| Formula | Space group | System | Theory | Remark | Calculated band gap [eV] | experimental value |
|---|---|---|---|---|---|---|
| TaW2Mo | Immm | (010) surface, 4.5 Å film | r²SCAN+SOC | - | 0.00 | - |
| tetragonal W4Cr5 | No. 139 | - | HISS | - | 0.00 | - |
| HfAl | - | (110)-oriented slab, about 12 Å thick | LDA | - | 0.00 | - |
| trigonal CoSe2 | No. 164 | isolated sheet, 3 layers | HSE06 | - | 0.00 | bulk CoSe2 (phase not stated): band gap 0 eV (a metal, no gap) |
| BeZnSe2 | Pmn21 | (110) surface, 10.2 Å film | HSE06 | - | 2.48 | - |
| cubic Ni3Sb | No. 221 | (111) face, 4.2 Å film | HSE06 | - | 0.00 | - |
| monoclinic NaCu3Hg2Ge2S8 | No. 5 | - | PBEsol | doubtful: the gap is so narrow that the bands may be crossed or inverted | 0.13 | - |
| trigonal CsKNaP | No. 164 | (10-10) face, 13.5 Å film | HLE16 | doubtful: the gap is so narrow that the bands may be crossed or inverted | 0.04 | - |
| La3IrNi2Zn3 | P-62m | - | HSE06 | - | 0.00 | - |
| hexagonal Te2Se | No. 186 | isolated sheet, 1 layer | LDA | - | 0.67 | - |
| monoclinic Cd8Zr3TiO16 | No. 3 | - | vdW-DF-cx | - | 1.80 | - |
| orthorhombic MnBiSe2Br | No. 62 | - | HSEsol | not the ground state | 1.79 | - |
| tetragonal CsPb2F5 | No. 139 | (100) face, 11.8 Å film | HSE06 | doubtful: the cell's symmetry or starting geometry may have kept it from a lower structure | 4.72 | - |
| HfPtPb | - | (110)-oriented slab, about 11 Å thick | r²SCAN | - | 0.00 | - |
| Fe5Co | P-3m1 | (11-20) surface, 5.9 Å film | HSE12s | - | 0.00 | - |
| tetragonal MnPdAl2 | No. 123 | (110) face, 4.0 Å film | r²SCAN | - | 0.00 | - |
| tetragonal Fe4CoGa | No. 123 | - | HSE06 | - | 0.00 | - |
| rhombohedral InSbSeTe2 | No. 166 | - | PBEsol+D3 | - | 0.21 | - |
| MgZrPtAg | F-43m | (110) surface, 4.6 Å film | r²SCAN+SOC | - | 0.00 | - |
| orthorhombic BaCrO4 | No. 62 | (100) face, 4.5 Å film | PBEsol | - | 2.92 | bulk BaCrO4 (Pnma): band gap 2.63 eV (powder, UV-visible diffuse reflectance) |
| HfVS2Se2 | Cm | sheet, 2 layers | r²SCAN+D3(BJ) | - | 0.00 | - |
| HfZrN2 | P321 | - | AM05 | - | 0.00 | - |
| orthorhombic Mg2CdS2Se | No. 36 | - | HSE06 | - | 3.38 | - |
| PrZnSbO | P4/nmm | (101) surface, 3.7 Å film | MGGAC | - | 0.00 | - |